First-principles data

Compound, Space group, System, lab value, Functional, V/N [Å³ per atom]
TaRuBa2O6, "Fm-3m, No. 225", -, -, PBEsol, 13
Cu2O, Pn-3m, -1.5% uniaxial strain along [001], unstrained Cu2O (Pn-3m): volume 12.97 Å³/atom (diffraction), LDA+U, 12
Ga4P3N, "Cm, No. 8", +2.4% equibiaxial strain in (010), -, PBE, 19
GaAuSTe, "R3m, No. 160", P = 0.5 GPa, -, PBE+D3(BJ), 25
Ni7Pt, "C2/m, No. 12", -, -, EAM (force field), 11
TiSiC2, "P6_3mc, No. 186", -, -, TPSS, 12
NbTiCrN3, "P3m1, No. 156", +1% equibiaxial strain in (11-20), -, PET-OMat-S (machine-learned potential), 10
Ga2AsBi, "P-4m2, No. 115", P = 1 GPa, -, PET-OMat-S (machine-learned potential), 23